Computed values

LiNi2 (Pnma), on the lattice of MgNi2
functional: MACE-MPA-0 (machine-learned potential)
VRH shear modulus G: 30.61 GPa
Young's modulus E in the Hill approximation: 75.50 GPa
ν_VRH: 0.233
polycrystalline longitudinal elastic wave velocity v_l: 4.053 km s⁻¹
transverse wave speed c_T in a polycrystalline solid: 2.391 km s⁻¹
Debye temperature derived from elastic moduli: 336.7 K

WMoRuIr5 (Pmm2)
functional: mBEEF
remark: doubtful: it includes the strain energy of another functional's geometry
formation energy per atom: -0.28 eV/atom

tetragonal V₂Se (P4/nmm, tetragonal), +0.8% uniaxial strain parallel to [001]
functional: HSE06+D3(BJ)
computed bandgap energy: 0.00 eV

orthorhombic Hf₂ZnO (Cmcm, orthorhombic)
functional: SevenNet-l3i5 (machine-learned potential)
remark: doubtful: it relaxed to a cell whose proportions differ from the given one's by over 8%
VRH shear modulus G: 39.66 GPa
Young's modulus E in the Hill approximation: 107.5 GPa
ν_VRH: 0.355
polycrystalline longitudinal elastic wave velocity v_l: 3.858 km s⁻¹
transverse wave speed c_T in a polycrystalline solid: 1.829 km s⁻¹
Debye temperature derived from elastic moduli: 246.5 K

tetragonal Sc₅Ni₄Ga (P4/mmm, tetragonal)
functional: PBEsol+DMFT
highest long-lived on-site d-electron moment in the paramagnetic (PM) phase: 0.066 Bohr magnetons
largest unscreened (instantaneous) d-shell local moment: 1.018 Bohr magnetons
quasiparticle mass enhancement factor m*/m_b: 1.145

GeBi2S2Te2 (Imm2), at 2 GPa
functional: r²SCAN
lattice parameter along the a axis: 5.675 angstrom
unit-cell edge length b: 6.065 angstrom
lattice parameter c: 11.77 angstrom
density: 6.639 g cm⁻³
average nearest-neighbor distance: 2.650 angstrom
minimum distance from Te to its nearest neighbors: 2.845 angstrom

triclinic IAtCl₂ (P1̄, triclinic)
functional: PET-MAD-S 1.6+D3(BJ) (machine-learned potential)
bulk modulus K: 11 GPa

orthorhombic FeCo₃Pd₃ (Imm2, orthorhombic)
functional: PBEsol
lattice parameter along the a axis: 2.640 angstrom
unit-cell edge length b: 3.541 angstrom
lattice parameter c: 18.71 angstrom
density: 10.48 g cm⁻³
average nearest-neighbor distance: 2.487 angstrom
minimum distance from Co to its nearest neighbors: 2.350 angstrom

antifluorite Rb₂O, under 1 GPa
functional: MACE-MPA-0 (machine-learned potential)
cell volume per atom: 25.7 Å³/atom
experiment: Rb2O (Fm-3m) at ambient pressure: volume 25.52 Å³/atom (diffraction)

CrSBr (Pmmn)
functional: rev-vdW-DF2
net spin moment: 1.00 Bohr magnetons per atom
experiment: saturation moment per atom 0.9167 μB (orthorhombic layered van der Waals, single crystal, in a saturating field, magnetization)

trigonal Ag₃AlGa₂S₆ (P31c, trigonal), +2.4% axial strain along [112̄0] at fixed cross-section
functional: r²SCAN
m_h* (harmonic average over directions): 0.676 m_0
ΔE vs. the undeformed cell: 3.211 meV per atom
stress along the uniaxial loading direction (positive for tension): 2.142 GPa

cubic V₄MnMo₃ (Im3̄m, cubic)
functional: r²SCAN
DOS near E_F (about ±0.4 eV): 0.683 states/eV per atom

Sr3Y2MoO9 (P-3m1)
functional: revTPSS
remark: doubtful: it includes the strain energy of another functional's geometry
formation energy per atom: -2.86 eV/atom

tetragonal GeS₂ (I4̄2d, tetragonal), (100)-plane biaxial strain: +2%
functional: MACE-MPA-0 (machine-learned potential)
ΔE vs. the undeformed cell: 3.542 meV per atom
average in-plane stress (σ_xx + σ_yy)/2 (tensile > 0): 1.085 GPa

trigonal Sn₂PtS₆ (P3̄m1, trigonal)
functional: HSE06
computed E_g^dir: 2.367 eV

orthorhombic TaPtSi (Pnma, orthorhombic), (001)-plane biaxial strain: +0.75%
functional: MACE-MPA-0 (machine-learned potential)
cell volume per atom: 15.2 Å³/atom